Simulation summary

At the DFT (PBE) level, a Ga_Si center (8-fold site) in monoclinic PdNiSi₂ in #11 (25% Ga) shows a density of states within about 0.4 eV of the Fermi level of 0.267 states/eV per atom.

At the DFT (PBEsol) level, a B_C center in rhombohedral TaMoCN in #160 (1 in 7) shows a density of states within about 0.4 eV of the Fermi level of 0.354 states/eV per atom.

Experimentally, TiCo2Sn (Fm-3m) has an ordered moment of 1.03 μB (for Co, Moment per Co). At the r²SCAN+rVV10 level, Heusler TiCo₂Sn shows a density of states within about 0.4 eV of the Fermi level of 0.238 states/eV per atom, a spin polarisation near the Fermi level of 83.10 % and a largest spin moment on one atom of 1.210 μB.

At the DFT (PBE) level, an Au_Cu center in θ-Al₂Cu in #140 (1 in 8) shows a density of states within about 0.4 eV of the Fermi level of 0.341 states/eV per atom.

According to DFT (LDA), a neutral V_O center in beta-MnO₂ in #136 (24-atom cell) has a density of states within about 0.4 eV of the Fermi level of 0.321 states/eV per atom, a spin polarisation near the Fermi level of -5.42 %, a net spin moment of the cell of 0.106 μB and a largest spin moment on one atom of 3.213 μB.

At the DFT (r2SCAN) level, a neutral V_N center (next to 2 Mo and 4 Ti) in monoclinic Ti₄MoN₅ in #12 (30-atom cell) shows a density of states within about 0.4 eV of the Fermi level of 0.379 states/eV per atom.

According to DFT (PBEsol), a neutral V_C center (site 1 of 2) in trigonal CSi₂ in #156 (24-atom cell) (remark: doubtful: the cells may differ in a second way, such as a distortion that only some of them made, so their differences needn't come from the stated change) has a density of states within about 0.4 eV of the Fermi level of 0.138 states/eV per atom.

At the DFT (r2SCAN) level, tetragonal TiTaAl₆ in #123 shows a density of states within about 0.4 eV of the Fermi level of 0.289 states/eV per atom.